[AM05] trigonal HfSiC2 (P3m1): volume per atom = 12.9 Å^3/atom
[GGA-PBEsol] rhombohedral FeNi3 (R-3m), +1% (0001) biaxial strain: volume per atom = 10.7 Å^3/atom; vs experiment: unstrained FeNi3 (Pm-3m): volume = 11.14 Å³/atom (diffraction)
[PET-OMat-S (machine-learned potential)] tetragonal ordered Cd0.5Zn0.5Te (P-4m2), +1.2% (110) biaxial strain: volume per atom = 33.1 Å^3/atom
[GFN1-xTB (tight binding)] monoclinic Ga2O3: volume per atom = 11.2 Å^3/atom; vs experiment: volume = 10.44 Å³/atom (273 K, diffraction)
[GGA-PBE] trigonal ordered HgSe0.75Te0.25 (P3m1): volume per atom = 32.3 Å^3/atom
[GGA-PBEsol] monoclinic Bi2Au3Ag3 (Pm), 1.5 GPa: volume per atom = 19.8 Å^3/atom
[GGA-PBE] GaAl (Pm-3m): volume per atom = 17.9 Å^3/atom
[LDA] antiperovskite Na3OI: volume per atom = 19.3 Å^3/atom
[r²SCAN] Zr2CS MAX phase: volume per atom = 15.5 Å^3/atom; vs experiment: volume = 15.12 Å³/atom (diffraction)
[PET-MAD-S 1.6 (machine-learned potential)] tetragonal HfBa2S4 (I4/mmm), -0.75% (100) biaxial strain: volume per atom = 27.2 Å^3/atom
[GGA-PBE] cubic GaCuBaH6 (F-43m): volume per atom = 12.0 Å^3/atom
[GGA-PBEsol] tetragonal ordered RuGe0.5Si0.5 (P4/mmm): volume per atom = 12.9 Å^3/atom
[MACE-MPA-0 (machine-learned potential)] cubic NbHfSrPbO6 (F-43m): volume per atom = 14.1 Å^3/atom
[rev-vdW-DF2] GeBiSb3Te7 (P3m1), -0.75% biaxial strain in the (0001) plane: volume per atom = 31.8 Å^3/atom
[GGA-PBE] rhombohedral MgGeN2 (R-3m): volume per atom = 9.7 Å^3/atom
[MACE-MPA-0 (machine-learned potential)] trigonal Ir3Ru7 (P3m1): volume per atom = 14.0 Å^3/atom
[PET-OMAD-S (machine-learned potential)] TaNO (C2/m), +2% biaxial strain in the (001) plane: volume per atom = 13.8 Å^3/atom; vs experiment: unstrained TaNO (C2/m): volume = 13.51 Å³/atom (diffraction)
[LDA] orthorhombic Si7C3Ge4 (Imm2), 10 GPa: volume per atom = 14.3 Å^3/atom
[GGA-PBEsol] Zn3As2 (Pn-3m): volume per atom = 19.9 Å^3/atom; vs experiment: volume = 19.61 Å³/atom (diffraction)
[GGA-PBEsol] tetragonal Mo2LaCuO8 (I-4), 4 GPa: volume per atom = 12.2 Å^3/atom
[GGA-PBEsol] trigonal ordered PbS0.5Te0.5 (P3m1): volume per atom = 29.9 Å^3/atom
[GFN1-xTB (tight binding)] W3NbS5Se3 (P3m1): volume per atom = 17.5 Å^3/atom
[PET-OMAD-S (machine-learned potential)] trigonal ordered Ge0.875Sn0.125 (P3m1), +2% (0001) biaxial strain: volume per atom = 25.0 Å^3/atom
[PBE+D3(BJ)] NbW2MoSe8 (P3m1), -2.4% biaxial strain in the (0001) plane: volume per atom = 19.4 Å^3/atom
[AM05] tetragonal Re5As4 (I4/m): volume per atom = 16.5 Å^3/atom
[GGA-PBEsol] trigonal W2NbCN2 (P3m1): volume per atom = 10.4 Å^3/atom
[PET-MAD-S 1.6 (machine-learned potential)] hexagonal HgS (P6_3mc): volume per atom = 26.1 Å^3/atom; vs experiment: HgS (F-43m): volume = 25.05 Å³/atom (diffraction)
[EAM (force field)] tetragonal Co6MoTa (P4/mmm), 2.5 GPa: volume per atom = 12.1 Å^3/atom
[GGA-PBE] α-NiS (P63/mmc), +2.4% biaxial strain in the (0001) plane: volume per atom = 13.7 Å^3/atom; vs experiment: unstrained NiS (P63/mmc): volume = 13.60 Å³/atom (diffraction)
[GGA-PBEsol] orthorhombic CaSrPI (Pmm2), 1.5 GPa: volume per atom = 39.0 Å^3/atom
[PBE+U] EuPrAg5Si (Cmcm): volume per atom = 23.2 Å^3/atom
[optB88-vdW] tetragonal WSnTe8 (P422): volume per atom = 36.0 Å^3/atom